At the BEEF-vdW level, A15 Mo3Si (space group Pm-3n) shows a D(E) averaged from about 0.4 eV below to about 0.4 eV above EF of 0.499 states/eV per atom.
At the r2SCAN+rVV10 level, Co2FeAl (space group Fm-3m) shows a D(E) averaged from about 0.4 eV below to about 0.4 eV above EF of 0.365 states/eV per atom, a spin polarization P close to the Fermi level of 0.30 % and a maximum local spin moment of 2.942 μB. When CoFe0.5Al0.5 (Pm-3m) is measured, the ordered moment is 2.68 μB (film, 10 nm, for Fe, 300 K, XMCD sum rules).
At the mBEEF level, the (100) surface plane of Hf2Co2Zn (space group Immm) (film 8.0 angstroms in thickness) shows a work function φ of 4.36 eV.
According to r2SCAN+SOC, Sc9SbGe6 (space group P-31m) (far configuration) has a D(E) averaged from about 0.4 eV below to about 0.4 eV above EF of 0.606 states/eV per atom.
At the PBEsol level, the (110) surface plane of Nb3Rh (space group Fm-3m) (film 6.8 angstroms in thickness) shows a work function φ of 4.59 eV.
According to vdW-DF-C09, MnFe2Co (space group P-6m2) (remark: doubtful: it includes the strain energy of another functional's geometry) has a ΔHf of -0.02 eV per atom.
According to rVV10, a sheet of SbTeCl (space group P3m1) (1 layer) (remark: doubtful) has an IP of 6.94 eV.
According to r2SCAN, V4ZnGeC2 (space group P-6m2) has a cell parameter a of 2.951 Å, a unit-cell edge length c of 12.53 Å, a theoretical density of 6.428 g/cm3, an average nearest-neighbor distance ⟨dNN⟩ of 2.174 Å and a separation of the closest pair of atoms of 1.996 Å.
At the PET-OMat-S (machine-learned potential) level, LaPtPdIn (space group R3m) shows a Hill shear modulus of 30.18 GPa, an aggregate Young's modulus Y (VRH) of 80.88 GPa, a c11 of 145.1 GPa, a c12 of 79.16 GPa, a c13 of 57.01 GPa and a c33 of 102.6 GPa.
According to PBEsol, the (11-20) surface plane of SrCaNI (space group R-3m) (film 3.9 angstroms in thickness) has an IP of 3.15 eV.
At the r2SCAN level, Ca4BiAsO (space group Cmcm) shows an avg. distance from As to its 9 NNs of 3.222 Å.
According to PBEsol, a Sc_Ta center (site 1 of 2) in Hf3Ta2NbC6 (space group P3m1) (1 in every 6 substituted) has a substitutional energy of -0.42 eV.
According to r2SCAN, a Va_U^{0} center in UMn4P2 (space group P42/mnm) (28-atom host supercell) (remark: doubtful) has a D(E) averaged from about 0.4 eV below to about 0.4 eV above EF of 0.852 states/eV per atom, a spin polarization P close to the Fermi level of -17.00 %, a net spin magnetization integrated over the cell of 17.79 μB and a maximum local spin moment of 1.953 μB.
According to r2SCAN, the (100) surface plane of GaAl4N2P3 (space group I-4m2) (film 3.6 angstroms in thickness) has an average nearest-neighbor distance ⟨dNN⟩ of 2.007 Å, a film thickness measured between the outermost atomic centers of 7.356 Å and a separation of the closest pair of atoms of 1.805 Å.
According to mBEEF, B8P2As2BiSb3 (space group Pm) (remark: doubtful: it includes the strain energy of another functional's geometry) has a ΔHf of 0.21 eV per atom.
At the optPBE-vdW level, Sb substituting for Se in Ba2Ag2NiO2Se2 (space group I4/mmm) (1 in 8) shows a D(E) averaged from about 0.4 eV below to about 0.4 eV above EF of 0.567 states/eV per atom, a spin polarization P close to the Fermi level of -39.90 %, a net spin magnetization integrated over the cell of 4.895 μB and a maximum local spin moment of 1.182 μB.
According to PET-MAD-S 1.6 (machine-learned potential), the (001) surface plane of Ti3VC3 (space group Cmcm) (film 10.8 angstroms in thickness) has a surface energy per unit area of 1.92 J/m2.
According to r2SCAN+D3(BJ), Hf3S4Se2 (space group P31m) has a V/N of 23.4 A^3/atom.
At the PBEsol level, the (11-20) surface plane of NiCu3 (space group P-6m2) (film 5.0 angstroms in thickness) shows a work function φ of 4.56 eV.
At the r2SCAN level, a F_B center in V3B2 (space group P4/mbm) (1 in every 12 substituted) shows a cell parameter a of 5.728 Å, a unit-cell edge length c of 3.026 Å, an average distance from the impurity site to its closest neighbour of 1.988 Å and a relative variation of the volume per atom of 1.629 %.
According to r2SCAN, a 2D sheet of H2Cd2O3 (space group P-3m1) (1L nanosheet) has an IP of 4.00 eV.
At the HSE06 level, a Cl_O center in RbAgO2 (space group Cmcm) (1 in every 16 substituted) shows a calculated width of the largest electronic gap close to EF of 1.787 eV, a calculated gap between the highest occupied and lowest unoccupied levels of 1.787 eV, a net spin magnetization integrated over the cell of 1 μB and a maximum local spin moment of 0.393 μB.
According to HSE06, a Ga_As^{0} center (site 4 of 6) in In6GaPAs6 (space group Imm2) (28-atom host supercell) has a calculated gap between the highest occupied and lowest unoccupied levels of 0.000 eV.
According to optPBE-vdW, CrAu8Ag2 (space group P-1) (remark: not the ground state; doubtful: it includes the strain energy of another functional's geometry) has a ΔHf of 0.04 eV per atom.